Crystal & Space group & Case & Method & Remark & Result & expt. \\
\hline
HfZr$_{2}$TiSi$_{8}$ & Amm2 & - & r2SCAN+SOC & - & mean density of states in a window of roughly ±0.4 eV centred on E$_{F}$ 0.253 states/eV per atom & - \\
KCu2BiCl6 & R-3 & neutral K vacancy, 40-atom cell & r2SCAN & - & computed widest band gap in the vicinity of the Fermi level 2.355 eV; computed energy of the lowest unoccupied state relative to the highest occupied state 0.000 eV & - \\
TiCrC$_{2}$ & P6$_{3}$/mmc & N atom occupying a C lattice site, 1 out of 16 & r2SCAN & - & lattice parameter a 2.928 Å; c lattice constant 9.726 Å; mean distance between the dopant and its 7 nearest neighbours 2.123 Å; volume change per atom -0.249 % & - \\
In$_{7}$GaSb$_{8}$ & Pmm2 & neutral vacancy on the Sb sublattice (site 2 of 6), 32-atom simulation cell & r2SCAN & - & mean radial displacement of the defect's first coordination shell (positive outward) -0.361 Å; maximum change in position of a host atom 0.398 Å & - \\
HfZr$_{3}$Sn$_{2}$N$_{2}$ & P3m1 & Na atom occupying a Zr lattice site (site 1 of 3), 1 out of 12 & HSE06 & doubtful & substitutional energy 1.79 eV & - \\
V2Rh3 & Immm & (010) surface, 7.1 Å film & HSE06 & - & computed band gap E$_{g}$ 0.00 eV & - \\
VMo$_{4}$ (001) & C2/m & thickness t = 10.7 Å & r2SCAN+SOC & - & vacuum work function 3.87 eV & - \\
YbPb & P4/mmm & - & r2SCAN & doubtful & average volume per atom 28.3 Å³ per atom & volume = 28.72 Å³/atom (diffraction) \\